DFT results

Calculations on Mg2O3Zn (C2/m) with MACE-MPA-0 (machine-learned potential) yield a ΔEf of -2.37 eV atom⁻¹.
Calculations on YLuScAlO6 (R3) with DFT-PBEsol yield a hole effective mass mh* harmonically averaged over directions of 1.887 m_0.
Calculations on Ge2Ni3RuSi2 (Pm) with DFT-PBE yield a ΔEf of -0.38 eV atom⁻¹.
With SevenNet-0 (machine-learned potential), we obtain for CNTiW (R3m) (remark: doubtful: it relaxed to a cell whose proportions differ from the given one's by over 8%) a ΔEf of -0.73 eV atom⁻¹.
With r2SCAN+rVV10, we obtain for a 2D slab of Cl4MgNi an electron affinity χ of 5.06 eV.
Calculations on gallium phosphide (R-3m) ((0001) in-plane biaxial strain of -1.5%) with DFT (LDA) yield a strain energy per atom of 5.798 meV per atom and a direction-averaged in-plane stress σip (positive for tension) of -3.131 GPa.
Calculations on 1T-tin diselenide (P-3m1) ([1-100] axis strained uniaxially by -2%) with PBE+D3(BJ) (remark: without LO-TO splitting) yield a highest optical phonon frequency at Γ of 245 cm^-1.
Calculations on AlCuNb2 (Pmmm) with LAK yield a density of electronic states g(E) within roughly 0.2 eV on either side of the Fermi level of 0.509 states/eV per atom and an average band velocity magnitude at EF of 4.293 10⁵ m/s.
With PBE+D3(BJ), we obtain for GaIn3SSe3 (P3m1) ((0001) in-plane biaxial strain of +2.4%) a wavenumber of the lowest-lying optical phonon at the Brillouin zone centre (negative if imaginary) of 21.22 cm^-1.
Calculations on zinc-blende Sn0.5Ge0.5 with HSE03 yield a computed E_gap of 0.00 eV.
In the lab, unstrained SiO2 (P6222) shows a volume of 13.23 Å³/atom (diffraction). With PBE+D3(BJ), we obtain for high quartz (silica) ((0001) in-plane biaxial strain of +1%) a volume of 14.0 Å3/atom.
Calculations on PtSSe3V (P3m1) (-4.5% (0001) biaxial strain, out-of-plane dimension fixed) with PBE+D3(BJ) yield a mean nearest-neighbour distance of 2.435 Å, a distance from platinum to the closest atom in its first coordination shell of 2.464 Å and a maximum distance from Pt to its first-shell neighbors of 2.466 Å.
Calculations on Ge3N8Si2Sn (Pm) (+4.5% [001]/[010] shear strain) with PBE+D3 yield an effective mass of electrons of 0.29 m_0.
As measured, HfSiO4 (amorphous) has a band gap of 6.0 eV. Calculations on hafnium silicate (P-6m2) with HSE06@PBE yield a computed E_gap of 6.38 eV.
With RPBE, we obtain for CdGa5P4 (R3m) a density of electronic states g(E) within roughly 0.2 eV on either side of the Fermi level of 0.187 states/eV per atom.
With LAK, we obtain for ZnSiO3 (C2/m) an effective mass of electrons of 0.34 m_0.